First-principles data

| Formula | Space group | Case | Functional | Remark | Result | measured |
|---|---|---|---|---|---|---|
| Pb5Se4Te | C2/m | - | r²SCAN | doubtful | mh* (harmonic average over directions) 0.140 m_e | - |
| cubic perovskite SrFeO3 | Pm-3m | +1.5% uniaxial strain along [001] | r²SCAN+SOC | - | DOS within ~0.2 eV of EF 0.167 states/eV per atom; largest on-site spin moment 3.366 μ_B; largest absolute orbital contribution to an atom's magnetic moment 0.013 μ_B | unstrained SrFeO3 (perovskite, Pm-3m): ordered moment 2.7 μB (for Fe, 77 K, helical spin structure) |
| GaTe (gallium(II) telluride) | Cm | - | r²SCAN+D3(BJ) | - | atomic volume 30.2 Å³ per atom | GaTe (C2/m): volume 29.94 Å³/atom (diffraction) |
| WAl5 | R32 | +3.6% uniaxial strain along [1-100] | HSE06 | - | calculated band gap 0.00 eV | - |
| CaCuTeF | P4/nmm | - | vdW-DF3-opt2 | - | atomic volume 18.6 Å³ per atom | - |
| HgZn2S2Te | P3m1 | - | PET-MAD-S 1.6 (machine-learned potential) | - | E_f -0.58 eV/atom | - |
| Mg4ZnO5 | I4/m | - | PBEsol | - | calculated Eg^dir 3.855 eV | - |
| CaIn3 | Pm-3m | - | PBEsol | - | B0 43 GPa | - |
| LiScTe2 | R-3m | - | r²SCAN | - | lattice constant a 4.165 Å; c-axis lattice parameter 20.91 Å; ρ_calc 4.870 g/cm³; mean nearest-neighbour distance 2.955 Å | - |
| Au4Se4Br3Cl | P1 | - | PET-MAD-S 1.6 (machine-learned potential) | - | E_f -0.26 eV/atom | - |
| Sr2Ca2Cd2As2SbP | Cm | - | HSE06 | - | average distance between Sb and its 8 nearest neighbours 3.154 Å; average distance between P and its 8 nearest neighbours 3.037 Å | - |
| RuNiAgAl2 | I4mm | +0.75% biaxial strain in the (001) plane | r²SCAN | - | strain perpendicular to the (001) plane -0.813 % | - |
| Ca2GeSiN4 | I-4 | - | PBEsol on HSE06 bands + SOC | - | 300 K electron mobility averaged over x, y and z 118.1 cm²/Vs; μe,ab (300 K) 126.8 cm²/Vs; c-axis electron mobility at room temperature 100.8 cm²/Vs | - |
| TiZrNi | I4mm | - | PBEsol | - | calculated band gap 0.00 eV | - |
| TaPtRhZn | I-4m2 | - | SevenNet-l3i5 (machine-learned potential) | - | isotropic shear modulus μ (Hill approximation) 48.37 GPa; Hill-averaged Young's modulus 134.5 GPa; elastic stiffness constant C11 239.8 GPa; elastic stiffness constant C12 166.8 GPa; elastic stiffness constant C13 188.9 GPa; elastic stiffness constant C33 279.2 GPa | - |
| Ti3RuCd2 | P4/mmm | - | LDA | - | E_f -0.23 eV/atom | - |
| Ga5P3Sb2 | R3m | - | r²SCAN | - | atomic volume 23.5 Å³ per atom | - |
| TiTa2Mn | P4/mmm | - | HISS+SOC | - | wavenumber of the lowest-lying optical phonon at the Brillouin zone centre (negative if imaginary) 116.2 cm⁻¹ | - |
| Ba2TlIO6 | R3 | using the Sr2TlIO6 cell parameters | HSE06 | - | calculated Eg^dir 3.103 eV | - |
| Zr2OS | P63/mmc | - | PBEsol | without LO-TO splitting | highest optical phonon frequency at Γ 403 cm⁻¹ | - |
| MgLa2SnO6 | R-3 | under uniaxial strain of +0.8% in the [0001] direction | PBEsol | without LO-TO splitting | highest optical phonon frequency at Γ 661 cm⁻¹ | unstrained MgLa2SnO6 (P21/c): highest zone-centre phonon 668.6 cm⁻¹ (powder, Raman) |
| GaAl2BN4 | P3m1 | - | r²SCAN | - | wavenumber of the lowest-lying optical phonon at the Brillouin zone centre (negative if imaginary) 132.6 cm⁻¹ | - |
| TaAu5 | C2/m | +3% (001) biaxial strain, out-of-plane dimension fixed | r²SCAN+D3(BJ)-ATM | - | DOS within ~0.2 eV of EF 0.444 states/eV per atom; strain energy 33.04 meV/atom; average in-plane normal stress (+ tensile, − compressive) 9.169 GPa | - |
| HfPdCuGe2 | I-4m2 | - | r²SCAN | - | wavenumber of the lowest-lying optical phonon at the Brillouin zone centre (negative if imaginary) 84.41 cm⁻¹ | - |